Compound	Symmetry	System	experiment	Theory	Remark	Result
cubic AlSb (aluminum antimonide)	F-43m, cubic	+3% [110] uniaxial strain, lateral dimensions fixed	-	PBEsol	-	strain energy 7.458 meV/atom; stress along the uniaxial loading direction (positive for tension) 2.758 GPa
tetragonal Os2YSi2	I4/mmm, tetragonal	-	-	PBEsol	-	mean atomic volume 16.4 Å³ per atom
tetragonal Cu2PtRh	P4/mmm, tetragonal	-	-	PET-OMat-S (machine-learned potential)	-	mean atomic volume 13.4 Å³ per atom
tetragonal Ru2LaP2	I4/mmm, tetragonal	-	a = 4.025, c = 10.662 Å (ThCr2Si2-type tetragonal, powder X-ray diffraction)	PBEsol	-	a-axis lattice constant 4.015 angstrom; lattice constant c 10.58 angstrom; calculated density 7.844 g/cm3; average nearest-neighbour interatomic distance 2.495 angstrom
AlB2-type VB2	P6/mmm	at 15 GPa	VB2 (C32, P6/mmm) at ambient pressure: a = 2.998, c = 3.056 Å (V-rich); VB2 (hexagonal, P6/mmm) at ambient pressure: density 5.1 g/cm³ (theoretical density)	PBEsol	-	a-axis lattice constant 2.941 angstrom; lattice constant c 2.929 angstrom; calculated density 5.489 g/cm3; average nearest-neighbour interatomic distance 1.880 angstrom; shortest center-to-vertex distance in the V coordination polyhedron 2.243 angstrom; first-shell V bond distance (max.) 2.243 angstrom
rhombohedral MgPdF6	R-3, rhombohedral	-	-	PBEsol	-	bulk modulus B 35 GPa
anatase (titanium dioxide)	-	-	hole mass 0.8 m_e (anatase, 298 K)	LDA	-	hole eff. mass (directional harmonic avg.) 1.336 m₀
cubic CaBr2 (calcium bromide)	Fm-3m, cubic	-	CaBr2 (Pnnm): volume 32.74 Å³/atom (diffraction)	RPBE	-	mean atomic volume 32.5 Å³ per atom
rhombohedral MoNaO2	R-3m, rhombohedral	-	-	PBEsol	-	calculated band gap 0.00 eV
tetragonal HfTiCN	P4/mmm, tetragonal	-	-	r2SCAN	without LO-TO splitting	top zone-centre optical mode 639 1/cm
trigonal RbCs2I3	P-3m1, trigonal	-	-	PBEsol	-	mean atomic volume 44.6 Å³ per atom
rhombohedral Ba2NCl	R-3m, rhombohedral	-	-	SevenNet-l3i5 (machine-learned potential)	-	mean atomic volume 28.7 Å³ per atom
β-tin	I41/amd, tetragonal	ε_biax = +2.4% in the (001) plane, all other strains zero	-	r2SCAN	-	electronic density of states near the Fermi level (within about 0.2 eV) 0.474 states/eV per atom; ⟨v_F⟩ 13.05 10⁵ m/s; ħω_p (directional average) 8.832 eV; ħω_p,ab 9.149 eV; Drude plasma energy ħω_p along the c axis 8.162 eV; directionally averaged resistivity–mean free path product 8.898 10⁻¹⁶ Ω m²
lonsdaleite germanium	-	-	Ge (Fd-3m): Poisson's ratio 0.27 (298 K), longitudinal speed of sound 5.41 km/s, transverse speed of sound 3.1 km/s (293 K), Debye temperature 374 K; Ge (diamond, Fd-3m): Knoop hardness 780 kgf/mm² (300 K)	PBEsol	-	c44 37.68 GPa; Poisson's ratio (Voigt–Reuss–Hill average) 0.217; theoretical Vickers hardness (H_v, empirical model) 6.969 GPa; longitudinal sound velocity v_l (polycrystalline) 4.907 km/s; transverse elastic wave velocity in the polycrystal 2.951 km/s; θ_D from the mean sound velocity 342.9 K
L21 AlAu2Sc	-	-	-	PET-OMAD-S (machine-learned potential)	without LO-TO splitting	top zone-centre optical mode 235 1/cm
matlockite PbFCl	-	-	volume 20.40 Å³/atom (diffraction)	PET-OMAD-S (machine-learned potential)	-	mean atomic volume 19.9 Å³ per atom
marcasite-type FeSe2	Pnnm	-	density 7.134 g/cm³ (ferroselite, 298 K, X-ray cell volume), a = 4.804, b = 5.784, c = 3.586 Å (diffraction, on the paper's own axes)	PBEsol	-	calculated density 7.435 g/cm3; average nearest-neighbour interatomic distance 2.330 angstrom; a-axis lattice constant 4.726 angstrom; lattice constant b 5.694 angstrom; lattice constant c 3.549 angstrom; average of the 3 shortest interatomic distances from the Se site 2.339 angstrom
tetragonal Al3P2Sb	I-4m2, tetragonal	ε_biax = +0.8% in the (001) plane	-	GLLB-SC	-	average electron effective mass 0.36 m₀
4H-gold	-	-	Au (Fm-3m): resistivity 2.35 μΩ cm (DC), electron–phonon coupling constant 0.13 (femtosecond pump-probe reflectivity); Au (fcc, Fm-3m): resistivity 2.2 μΩ cm (293 K)	PBEsol	-	phonon contribution to the basal-plane electrical resistivity at 300 K 2.654 uOhm cm; 300 K lattice-scattering resistivity along c 2.964 uOhm cm; electron-phonon coupling constant λ 0.185; electron mean free path at 300 K 31.81 nm
cassiterite (tin dioxide)	-	ε_biax = -1% in the (001) plane	unstrained SnO2 (rutile, P42/mnm): highest zone-centre phonon 776 cm⁻¹ (single crystal, B2g, Raman)	MACE-MPA-0+D3(BJ) (machine-learned potential)	without LO-TO splitting	top zone-centre optical mode 745 1/cm
zinc-blende BP	F-43m	at 2 GPa	-	LDA	-	hole eff. mass (directional harmonic avg.) 0.286 m₀
hexagonal AgIr	P-6m2, hexagonal	-	-	PBEsol	-	calculated band gap 0.00 eV
tetragonal Ru2CaP2	I4/mmm, tetragonal	-	-	PBEsol	-	ρ(300 K) 15.5 uOhm cm
cubic rhenium trioxide	-	-1.5% axial strain in the [110] direction	ReO3 (Pm-3m): plasma energy 5.5 eV (by Drude analysis of optical data, on a bulk sample)	PBEsol	-	⟨v_F⟩ 8.764 10⁵ m/s; ħω_p (directional average) 5.856 eV; directionally averaged resistivity–mean free path product 12.86 10⁻¹⁶ Ω m²; strain energy 2.138 meV/atom; stress along the uniaxial loading direction (positive for tension) -3.495 GPa